When Na2PtO3 (C2/c) is measured, the volume is 11.23 Å³/atom (diffraction). When Na2PtO3 (No. 12) is calculated with r²SCAN, the cell volume per atom is 11.2 A^3/atom. When InSb (F-43m) is measured, the volume is 33.85 Å³/atom (diffraction). We ran GGA-PBEsol on super-Cmcm InSb and found that its cell volume per atom is 27.2 A^3/atom. We ran MACE-MPA-0 (machine-learned potential) on RbLi2AcBi2 (No. 164) and found that its cell volume per atom is 34.3 A^3/atom. When TaTiCu3Ga (No. 38) is calculated with r²SCAN, the cell volume per atom is 14.1 A^3/atom. When CaHgGe (No. 129) is calculated with GGA-PBEsol, the cell volume per atom is 23.4 A^3/atom. We ran r²SCAN on CsRb2CrF6 (No. 225) and found that its cell volume per atom is 20.2 A^3/atom. When Cu2CdSiS2Te2 (No. 42) is calculated with PET-OMat-S (machine-learned potential), the cell volume per atom is 23.8 A^3/atom. Experimentally, Ta (Im-3m) has a volume of 18.01 Å³/atom (diffraction). When body-centered cubic Ta is calculated with EAM (force field), the cell volume per atom is 18.0 A^3/atom.